First-principles data

According to PET-MAD-S 1.6 (machine-learned potential), Cd2Mg3S2Te3 in R3m (+2% equibiaxial strain in (0001)) has a frequency of the lowest Γ-point optical mode (negative values denote imaginary frequencies) of 23.15 cm^-1.
According to r2SCAN+D4, the cesium rubidium gold bromide Cs3RbAuBr3 in Amm2 has a direction-averaged hole mass mh (harmonic mean) of 3.356 m0, a max. Γ phonon freq. (computed cell) of 87.53 cm^-1 and an enthalpy of mixing ΔH_mix from the Cmmm end members Cs4AuBr3 and Rb4AuBr3 of 4.311 meV atom⁻¹.
According to GGA-PBEsol, the Sr-Ni-Zn compound SrNi2Zn3 in P6/mmm has an average volume per atom of 16.0 Å^3/atom.
At the GGA-PBEsol level, Zr3Ti3MnCo2Pd3 in Cmm2 (remark: doubtful: it relaxed to a cell whose proportions differ from the given one's by over 8%) shows an average volume per atom of 15.2 Å^3/atom.
According to mBJ, the aluminum oxide Al2O3 in Cmc21 (+1% equibiaxial strain in (001)) has a calculated energy gap of 6.43 eV. Experimentally, unstrained Al2O3 (phase not stated) has a band gap of 8.8 eV (approximate).
At the rev-vdW-DF2 level, alpha-HgS (+2% equibiaxial strain in (0001)) shows a frequency of the lowest Γ-point optical mode (negative values denote imaginary frequencies) of 36.91 cm^-1.
At the HSE level, HfAuCd2 in F-43m (remark: without LO-TO splitting) shows a highest-frequency Γ mode without LO–TO splitting of 141 cm^-1.
According to PET-OMAD-S (machine-learned potential), the barium titanium tin oxide Ba3Ti2SnO9 in P-3m1 (remark: without LO-TO splitting) has a highest-frequency Γ mode without LO–TO splitting of 724 cm^-1.
At the MACE-MPA-0 (machine-learned potential) level, Zn5CdS4Te2 in Cm shows a ΔHf of -0.64 eV atom⁻¹.
At the r²SCAN level, the zinc phosphide ZnP2 in P63/mmc (remark: without LO-TO splitting) shows a highest-frequency Γ mode without LO–TO splitting of 397 cm^-1.
At the OFR2 level, CuAl2-type FeGe2 shows a density of states within about 0.2 eV of the Fermi energy of 0.414 states/eV per atom, a spin polarization ratio near the Fermi energy of -0.85 % and a largest on-site spin moment of 1.526 μ_B. Experiment gives FeGe2 (I4/mcm) an ordered moment of 1.2 μB (for Fe).
At the HSE level, TiTaWCu in F-43m shows a calculated energy gap of 0.00 eV.
According to HSE, ordered YSi0.75Ge1.25 in C2 has a calculated energy gap of 0.00 eV.
At the r2SCAN+SOC level, the barium magnesium cadmium germanide Ba2MgCd3Ge4 in C222 (remark: doubtful) shows a density of states within about 0.2 eV of the Fermi energy of 0.292 states/eV per atom.
According to r²SCAN, MgZnSSe in R3m ((10-10) in-plane biaxial strain of +3%, no out-of-plane cell relaxation) has a strain-induced change in total energy of 17.27 meV atom⁻¹ and a direction-averaged in-plane stress σip (positive for tension) of 3.803 GPa.
At the GGA-PBEsol level, WMo2S2Se4 in Cm (remark: doubtful: it includes the strain energy of another functional's geometry) shows a ΔHf of -0.74 eV atom⁻¹.